Calculated properties

rigid-ion Morse (force field) run on (001)-oriented theta-Al2O3 surface, 10.9 Å thin film finished: surface energy = 2.45 J/m^2; vs measured: Al2O3 (phase not stated): mean surface energy = 0.905 J/m² (polycrystal)
PBE run on Fe3Ni2 in R-3m finished: D(E) averaged from about 0.2 eV below to about 0.2 eV above EF = 1.147 states/eV per atom, spin polarization around the Fermi energy = -69.71 %, largest single-site spin moment (m_max) = 2.712 Bohr magnetons; vs measured: Fe0.6Ni0.4 (alloy, Fm-3m): ordered moment = 2.44 μB (polycrystal, for Fe, 298 K, disordered, neutron scattering)
r2SCAN run on LaIn3 in Pm-3m, neutral La antisite on the In site, La-rich case, periodic cell with 32 atoms finished: ΔEf = -0.40 eV
PBE run on TaReSi4 in C2/m finished: length of lattice vector a = 8.560 angstrom, b-axis lattice constant = 3.228 angstrom, unit-cell parameter c = 6.518 angstrom, ρ_calc = 9.558 g/cm³, mean NN distance = 2.635 angstrom, β angle of the conventional unit cell = 112.3 degrees
PBE run on w-BN in P6_3mc finished: volume = 6.0 Å^3/atom; vs measured: BN (F-43m): volume = 5.91 Å³/atom (diffraction)
PET-OMAD-S (machine-learned potential) run on NbC in I4/mmm, P substituting for C, (001)-oriented, in-plane biaxial strain of +1.6%, 1 of 16 sites doped finished: substitution energy E_sub = 0.60 eV
r2SCAN run on Ta2Nb3N5 in P-6m2, neutral Nb-site vacancy (site 1 of 2), 40-atom cell, μi = μi(pure element) finished: ΔEf = 3.97 eV
PBE run on (001)-oriented pyrite-type PtP2 surface, 5.7 Å thin film finished: electron affinity (EA) = 4.87 eV
PBE run on MoRu in P-6m2, Fe substituting for Ru, on 1 of 18 sublattice sites finished: length of lattice vector a = 2.762 angstrom, unit-cell parameter c = 4.437 angstrom, average bond length at the dopant site (12 nearest neighbors) = 2.731 angstrom, lattice volume change on a per-atom basis = -0.430 %
PET-OMat-S (machine-learned potential) run on HfTiGe2Si2 in C2 finished: lowest Γ-point phonon frequency excluding acoustic modes (imaginary reported as negative) = 105.5 cm^-1
LDA run on HfTi5N6 in P2/m finished: D(E) averaged from about 0.4 eV below to about 0.4 eV above EF = 0.397 states/eV per atom
optB88-vdW run on Zr3CN in R3c finished: calculated VBM–CBM gap = 0.00 eV